Within r2SCAN+D3(BJ), trigonal AlB₃N₂P₂ (P3m1) is found to have a density of states within about 0.2 eV of the Fermi level of 0.155 states/eV per atom.

Hf2NTe (Pmm2) was studied in MS2, where its density of states within about 0.2 eV of the Fermi level equals 0.469 states/eV per atom and its mean Fermi velocity equals 3.817 10⁵ m/s.

Within PBE+D3(BJ), VCl3 (R-3) (at 2 GPa) is found to have a density of states within about 0.2 eV of the Fermi level of 0.845 states/eV per atom, a spin polarisation near the Fermi level of 100 % and a largest spin moment on one atom of 1.830 μB.

Within DFT (PBE), rhombohedral Ti₄C₃N (R3̄m) is found to have a density of states within about 0.2 eV of the Fermi level of 0.211 states/eV per atom.

Within DFT (PBE), beta-FeB (Pnma) is found to have a density of states within about 0.2 eV of the Fermi level of 0.796 states/eV per atom, a spin polarisation near the Fermi level of -69.89 % and a largest spin moment on one atom of 1.258 μB. Measurements on FeB (Pnma) find an ordered moment of 1.1 μB (for Fe, 4 K, magnetisation).

Within DFT (r2SCAN), CoNi3 (Cmmm) (+2% biaxial strain in the (001) plane, other dimensions held) is found to have a density of states within about 0.2 eV of the Fermi level of 0.980 states/eV per atom, a mean Fermi velocity of 3.109 10⁵ m/s, a spin polarisation near the Fermi level of -73.10 % and a largest spin moment on one atom of 1.948 μB. In experiments on unstrained CoNi3 (alloy, Fm-3m), the ordered moment is 1.9 μB (for Co, neutron diffuse scattering).

Within DFT (r2SCAN), trigonal ReSSe (P3̄m1) is found to have a density of states within about 0.2 eV of the Fermi level of 0.644 states/eV per atom.

SnWTe4 (P-6m2) was studied in DFT (r2SCAN), where its density of states within about 0.2 eV of the Fermi level equals 0.345 states/eV per atom.